DFT results

We ran GGA-PBEsol on TiRuPtAl [I-4m2] and found that its atomic volume is 14.2 Å^3/atom.

We ran GGA-PBEsol on double perovskite Ca2CoWO6 (NSP calculation) and found that its atomic volume is 10.9 Å^3/atom. Measurements on Ca2CoWO6 (P21/c) find a volume of 11.67 Å³/atom (diffraction).

We ran r²SCAN on Yb3InC [Pm-3m] (-1.5% uniaxial strain along [111]) (remark: doubtful: two programs disagree under PBEsol) and found that its atomic volume is 24.5 Å^3/atom.

We ran GGA-PBEsol on nickel monosilicide [P4/mmm] and found that its atomic volume is 11.0 Å^3/atom. Experiment gives NiSi (Pnma) a volume of 12.15 Å³/atom (diffraction).

When AlMo [I41/amd] is calculated with HSE, the atomic volume is 14.7 Å^3/atom.

We ran WC on K2NiF4-type dicalcium silicate [I4/mmm] and found that its atomic volume is 10.6 Å^3/atom. In the lab, Ca2SiO4 (P21/c) shows a volume of 14.02 Å³/atom (298 K, diffraction).

When TiPtS4 [P2/m] is calculated with rev-vdW-DF2, the atomic volume is 18.9 Å^3/atom.

We ran PET-OMat-S (machine-learned potential) on In3GaAs2Sb2 [Amm2] (+1% biaxial strain in the (010) plane) and found that its atomic volume is 31.9 Å^3/atom.

When ordered Zr0.5Ti1.5B [P-1] (+0.75% (100) biaxial strain) is calculated with GGA-PBEsol, the atomic volume is 13.8 Å^3/atom.

When CaCu [Pm-3m] is calculated with GGA-PBEsol, the atomic volume is 21.4 Å^3/atom.

We ran SevenNet-l3i5 (machine-learned potential) on Ba2ZrNbO6 [P4/mmm] and found that its atomic volume is 14.9 Å^3/atom.

We ran BEEF-vdW on Ni4AuIn [C2/m] (pressure: 2.5 GPa) and found that its atomic volume is 13.6 Å^3/atom.